Simulation summary

crystal & space group & system & functional & result & measured \\
\hline
GeSe2O6 & P21/c & - & r2SCAN & average nearest-neighbor distance around Ge (CN = 6) 1.890 Å & - \\
palladium lead fluoride PdPbF$_{6}$ & R$\bar{3}$, no. 148 & +2% biaxial (0001) strain at constant perpendicular cell length & r2SCAN & total energy per atom referenced to zero strain 1.150 meV per atom; average in-plane stress (tensile positive) 0.536 GPa & - \\
ordered AuSeBr$_{0.25}$Cl$_{0.75}$ & P1, no. 1 & - & HSE06+D3(BJ) & electron effective mass 0.31 m_0 & - \\
Li4OBr2 & I4/mmm & - & r2SCAN & ε$_{s}$ 12.5 & - \\
cadmium silicon diphosphide chalcopyrite & - & (001) in-plane biaxial strain of -0.5% & HSE06 & theoretical band gap 2.08 eV & unstrained CdSiP2 (chalcopyrite, I-42d): band gap 2.15 eV \\
sodium mercury sulfide Na$_{2}$HgS$_{2}$ & I4/mmm, no. 139 & - & N12 & lowest zone-center optical phonon frequency (negative if imaginary) 38.21 cm⁻¹; ε$_{∞}$ (isotropic average) 3.785; long-wavelength refractive index n$_{∞}$ averaged over polarisation directions 1.945; refractive index difference n$_{e}$ − n$_{o}$ 0.477 & - \\
Pb2SnSSe2 & P-3m1 & +2% biaxial strain in the (10-10) plane, other dimensions held & r2SCAN & lowest zone-center optical phonon frequency (negative if imaginary) -57.77 cm⁻¹ & - \\
Ca$_{4}$Po$_{3}$S & Pm$\bar{3}$m, no. 221 & - & MGGAC & electron effective mass 0.37 m_0 & - \\